## Ti6IrSnO (Pmn21)
DFT (PBEsol) results
V/N: 14.8 A^3/atom

## GaHfRh2 (I4/mmm)
r2SCAN meta-GGA results
V/N: 15.3 A^3/atom

## Ba3GaO (Pm-3m)
r2SCAN meta-GGA results
V/N: 32.0 A^3/atom

## C3MoTa2 (I4/mmm)
r2SCAN meta-GGA results
V/N: 10.9 A^3/atom

## AgBa2BiTe (P63/mmc)
r2SCAN+rVV10 results
V/N: 36.9 A^3/atom

## As2Ni4Np (P42/mnm)
r2SCAN meta-GGA results
V/N: 14.2 A^3/atom

## Ag3GaKO12Ta3 (P21/m)
DFT (PBEsol) results
V/N: 11.6 A^3/atom

## Gd2Si2O7 (P21/c)
r2SCAN meta-GGA results
V/N: 11.9 A^3/atom
experiment: Gd2Si2O7 (P-1): volume = 12.29 Å³/atom (diffraction)